{"formula": "CsCl-type CoSi", "sg": "Pm-3m", "xc": "PET-OMat-S (machine-learned potential)", "remark": "without LO-TO splitting", "highest Γ-point phonon frequency [cm^-1]": 265, "expt.": "CoSi (P213): highest zone-centre phonon 420 cm⁻¹ (single crystal, infrared reflectivity)"}
{"formula": "TaHfSi2", "sg": "R-3m", "xc": "PET-OMat-S (machine-learned potential)", "remark": "without LO-TO splitting", "highest Γ-point phonon frequency [cm^-1]": 390}
{"formula": "B2PN", "sg": "P-4m2", "xc": "DFT-PBEsol", "remark": "without LO-TO splitting", "highest Γ-point phonon frequency [cm^-1]": 908}
{"formula": "Sn2SSe", "case": "2D form", "xc": "DFT-PBEsol", "remark": "without LO-TO splitting", "highest Γ-point phonon frequency [cm^-1]": 273}
{"formula": "AgMg", "sg": "Pm-3m", "case": "on the lattice of MgPd", "xc": "DFT-PBE", "remark": "without LO-TO splitting", "highest Γ-point phonon frequency [cm^-1]": 252}
{"formula": "ZrNb4VN6", "sg": "P3m1", "xc": "PET-OMat-S (machine-learned potential)", "remark": "without LO-TO splitting", "highest Γ-point phonon frequency [cm^-1]": 551}
{"formula": "Sn2AgNi2", "sg": "P3m1", "xc": "SevenNet-l3i5 (machine-learned potential)", "remark": "without LO-TO splitting", "highest Γ-point phonon frequency [cm^-1]": 217}
{"formula": "lithium-intercalated graphite (LiC6)", "xc": "DFT-PBEsol", "remark": "without LO-TO splitting", "highest Γ-point phonon frequency [cm^-1]": 1429, "expt.": "highest zone-centre phonon 1595 cm⁻¹ (Raman)"}
{"formula": "WTe2", "case": "2D form, +1% biaxial strain in its plane", "xc": "DFT-PBE", "remark": "without LO-TO splitting", "highest Γ-point phonon frequency [cm^-1]": 238}
{"formula": "In2PSb", "sg": "P-4m2", "xc": "PBE+D3", "remark": "without LO-TO splitting", "highest Γ-point phonon frequency [cm^-1]": 287}
{"formula": "InGaP2", "sg": "P3m1", "xc": "MACE-MPA-0 (machine-learned potential)", "remark": "without LO-TO splitting", "highest Γ-point phonon frequency [cm^-1]": 338, "expt.": "InGaP2 (alloy, F-43m): highest zone-centre phonon 372 cm⁻¹ (infrared transmission)"}
{"formula": "Al2NiNb", "sg": "I-4m2", "case": "+1.5% biaxial strain in the (001) plane", "xc": "DFT-PBE", "remark": "without LO-TO splitting", "highest Γ-point phonon frequency [cm^-1]": 355}